Simulation summary

In5PAs4 (I-4m2), +1.5% equibiaxial strain in (001) by PBE -> computed band-gap energy 0.0 eV
Cu2Ga2HfSnO8 (Imm2) by r²SCAN -> computed band-gap energy 0.0 eV
cadmium mercury sulfide (CdHg2S3) (C2) by PBEsol (remark: doubtful) -> computed band-gap energy 1.2 eV
molybdenum tungsten nitride (MoWN2) (P-6m2), +2.4% (10-10) biaxial strain, out-of-plane dimension fixed by r²SCAN -> computed band-gap energy 0.0 eV
tin platinum sulfide (SnPtS4) (P-3m1), fixed SnPtSe4 cell by PBEsol -> computed band-gap energy 0.4 eV
Sn2SeTe (P4/mmm) by PW91 -> computed band-gap energy 0.0 eV
lead tin selenide (PbSn4Se5) (I4/mmm), +2.4% axial strain along [100] at fixed cross-section by LDA (VWN) -> computed band-gap energy 0.0 eV
CuAu-ordered InGaP2 (P-4m2) by HSE06 -> computed band-gap energy 1.9 eV [lab value: InGaP2 (phase not stated): band gap = 1.83 eV (p-type)]
barium mercury gallium oxide (Ba2HgGa2O6) (R-3m) by HSE06@PBE -> computed band-gap energy 2.1 eV
indium aluminum antimonide (In2AlSb3) (P3m1) by r2SCAN+rVV10 -> computed band-gap energy 0.6 eV
SnSi4C5 (Imm2), -4.5% equibiaxial strain in (001) by HSE06@PBE -> computed band-gap energy 1.2 eV
AlB7N8 (Cmm2), -1% uniaxial strain parallel to [100] by LDA -> computed band-gap energy 3.9 eV
calcium telluride (CaTe) (P6_3/mmc) by revPBE -> computed band-gap energy 2.0 eV [lab value: CaTe (Fm-3m): optical gap = 4.1 eV]
intermetallic MnRu4 (R-3m) by PBEsol -> computed band-gap energy 0.0 eV
hafnium titanium sulfide (Hf2TiS6), 2D form, biaxial in-plane strain ε = +1.5% by HSE06 -> computed band-gap energy 1.5 eV
BaCdAs2O7 (P-1), -1.5% equibiaxial strain in (001) by HSE06@PBE -> computed band-gap energy 4.4 eV
MgSiO3 (C2/m), -1.5% equibiaxial strain in (100) by PBE0@PBE -> computed band-gap energy 7.7 eV [lab value: unstrained MgSiO3 (enstatite, Pbca): band gap = 8.8 eV (300 K, normal-incidence specular reflectance)]
MnO (I-4m2) by r²SCAN -> computed band-gap energy 0.3 eV [lab value: MnO (Fm-3m): band gap = 4.13 eV (powder, UV-vis spectroscopy)]
Ge3Si (P3m1) by HSE06 -> computed band-gap energy 0.9 eV
lithium zinc fluoride (LiZnF3) (Pnma) by PBE0@PBE -> computed band-gap energy 7.5 eV
HfSi5N8 (I-4) by LDA -> computed band-gap energy 3.3 eV
Mn2P (P-62m), no spin by RPBE -> computed band-gap energy 0.0 eV [lab value: Mn2P (P-62m): band gap = 0 eV (a metal, no gap)]
niobium tungsten oxide (NbWO4) (Cmmm), +1.6% equibiaxial strain in (001) by AM05 -> computed band-gap energy 0.0 eV
Si2CGe (P3m1), +2.25% axial strain along [1-100] at fixed cross-section by GFN1-xTB (tight binding) -> computed band-gap energy 0.0 eV